DFT (PBE) predicts that CoCrO4 in Cmcm, orthorhombic (biaxially strained by +1.6% in the (010) plane) has an atomic volume of 12 A^3/atom. Experiment gives unstrained CoCrO4 (Cmcm) a volume of 11.92 Å³/atom (diffraction).